ordered Hf₀.₅Zr₀.₅N (space group P6̄m2), biaxially strained by +2.4% in the (0001) plane | DFT-LDA (remark: doubtful) | Fermi velocity averaged over the Fermi surface 4.545 10⁵ m/s
ordered Ga₀.₂₅Al₀.₇₅N (space group C2/m), biaxially strained by -1% in the (001) plane | GGA-PBEsol | m_e* 0.29 mₑ
CdSnSe2 (space group P4mm) | rev-vdW-DF2 | mean density of states in a window of roughly ±0.2 eV centred on E_F 0.218 states/eV per atom | Fermi velocity averaged over the Fermi surface 4.435 10⁵ m/s
titanium dioxide (space group P6₂22) | revPBE | V/N 20.3 Å³ per atom [observed: TiO2 (P42/mnm): volume = 10.41 Å³/atom (diffraction)]